Computed values

LaInS3 [Cmc21, No. 36] by rev-vdW-DF2 -> volume 28 Å³/atom
CS2 [C2/c] by r2SCAN+D3(BJ) -> volume 26 Å³/atom
ordered Cs0.25Rb0.25K0.5SrBi [I4mm, No. 107], -0.8% biaxial strain in the (001) plane by PET-OMAD-S+D3(BJ) (machine-learned potential) -> volume 42 Å³/atom
In2Ru [P4/mmm, No. 123] by r²SCAN -> volume 21 Å³/atom
Ti6ZnGa [Pm-3, No. 200], +4.5% biaxial strain in the (001) plane by PET-OMat-S (machine-learned potential) -> volume 17 Å³/atom
CdIn2S4 [R-3m, No. 166] by HSE06+D3 -> volume 22 Å³/atom; vs experiment: CdIn2S4 (Fd-3m): volume = 22.48 Å³/atom (diffraction)
ScInSe3 [P21/m, No. 11] by GGA-PBEsol -> volume 24 Å³/atom
Sc3Pt4Zn2 [C2/m, No. 12] by PET-OMat-S (machine-learned potential) -> volume 17 Å³/atom
CoPt3Ni2Si3 [Imm2, No. 44], +1.5% uniaxial strain along [001] by HISS -> volume 13 Å³/atom
UWN4 [P4/mmm, No. 123] by SG4 -> volume 11 Å³/atom
DyLi2Pb [Fm-3m, No. 225] by PBEsol+U -> volume 22 Å³/atom
Hf2TiRu [P4/mmm, No. 123], -0.75% biaxial strain in the (001) plane by r²SCAN -> volume 18 Å³/atom
Ti2TaSn [P42/mmc, No. 131], +2% biaxial strain in the (001) plane by GGA-PBEsol -> volume 18 Å³/atom
Rh8Cu [I4/mmm, No. 139], at 4 GPa by r²SCAN -> volume 13 Å³/atom
NiTaF6 [P4/mmm, No. 123], P4/mmm order with 67% unlike pairs by r²SCAN (remark: doubtful) -> volume 16 Å³/atom
Y4HfAu5 [P4/mmm, No. 123] by MACE-MPA-0 (machine-learned potential) -> volume 23 Å³/atom